Experimentally, Al0.5In0.5N (alloy, wurtzite, P63mc) has an optical gap of 2.56 eV (film, sputtered on sapphire, degenerate n-type 10^20-10^21 cm-3, Burstein-Moss shifted). According to GW (G0W0 from PBE), InAlN2 (P3m1) has a calculated energy gap of 1.90 eV.
At the PBEsol level, LiCu$_2$P$_2$ (I4/mmm) shows a calculated energy gap of 0.00 eV.
According to LDA, AlBN$_2$ (P$\bar{4}$m2) has a calculated energy gap of 2.97 eV.
Experiment gives Cd0.25Zn0.75Se (alloy, F-43m) a band gap of 2.46 eV (film, 15 K, photoluminescence). According to HSE06@PBE, ordered Cd$_{0.25}$Zn$_{0.75}$Se (Cm) has a calculated energy gap of 1.99 eV.
Experimentally, TlInSe2 (I4/mcm) has a band gap of 1.18 eV (300 K, optical absorption edge). At the HSE06@PBE level, tetragonal thallium indium diselenide shows a calculated energy gap of 0.91 eV.
When BP (F-43m) is measured, the band gap is 2.0 eV (adamantine, 300 K). According to GW (G0W0 from PBE), zinc-blende BP (F-43m) has a calculated energy gap of 1.92 eV.
According to GW (G0W0 from PBE), antifluorite Rb2Se (Fm-3m) has a calculated energy gap of 3.30 eV.
At the GW (G0W0 from PBE) level, ordered Na$_{0.75}$Li$_{0.25}$Cl (Pm$\bar{3}$m) shows a calculated energy gap of 8.16 eV.